Simulation summary

When trigonal Sn3Ge4Si5 (P3m1, No. 156) is calculated with PET-OMAD-S (machine-learned potential), the Voigt–Reuss–Hill shear modulus is 31.64 GPa, the E_VRH is 81.38 GPa, the second-order elastic constant C11 is 108.0 GPa, the second-order elastic constant C12 is 43.54 GPa, the second-order elastic constant C13 is 33.98 GPa and the second-order elastic constant C33 is 132.0 GPa.

We ran DFT-PBE on orthorhombic ZrSi3O8 (Fmm2, No. 42) (-3% uniaxial strain along [001]) and found that its strain energy is 4.218 meV/atom and its uniaxial normal stress (compression negative) is -1.969 GPa.

When orthorhombic HgMg4Te5 (Imm2, No. 44) is calculated with PET-MAD-S 1.6+D3(BJ) (machine-learned potential), the atomic volume is 33.4 A^3/atom.

When Sn3GeO8 (C2/m) (-1.5% biaxial strain in the (001) plane) is calculated with HSE06@PBE, the calculated minimum direct band gap is 2.911 eV.

We ran DFT-PBEsol on trigonal ZnHgMgTe3 (P3m1, No. 156) (-4.5% biaxial strain in the (0001) plane) and found that its calculated minimum direct band gap is 0.223 eV.

We ran vdW-DF on orthorhombic GaBN2 (Pmm2, No. 25) (on the lattice of AlBN2) and found that its electron effective mass is 0.53 m_0.

We ran BLYP on tetragonal PbSi4C5 (I-4m2, No. 119) (remark: doubtful: it includes the strain energy of another functional's geometry) and found that its formation energy per atom is 0.22 eV per atom.

We ran PET-OMat-S (machine-learned potential) on cubic HgY (Pm-3m, No. 221) and found that its Voigt–Reuss–Hill shear modulus is 26.20 GPa, its E_VRH is 68.97 GPa, its second-order elastic constant C11 is 87.29 GPa, its second-order elastic constant C12 is 50.32 GPa, its second-order elastic constant C44 is 33.10 GPa and its polycrystalline Poisson's ratio ν (Hill average) is 0.317.

When orthorhombic MnAlSr2O5F (Pmmm, No. 47) is calculated with DFT-PBE (remark: not the ground state), the net magnetic moment μ is 0.30 μ_B/atom.

When triclinic Li3AlAs2Mo2O14 (P-1, No. 2) (-2.4% uniaxial strain along [001]) is calculated with DFT-PBE, the atomic volume is 11.4 A^3/atom. In the lab, unstrained Li3AlAs2Mo2O14 (P-1) shows a volume of 11.31 Å³/atom (298 K, diffraction).

When hexagonal MoWS2Te2 (P-6m2, No. 187) is calculated with PBE+D3(BJ), the formation energy per atom is -0.46 eV per atom.

We ran r2SCAN+rVV10 on tetragonal Ni2GdSi2 (I4/mmm, No. 139) and found that its net magnetic moment μ is 1.46 μ_B/atom.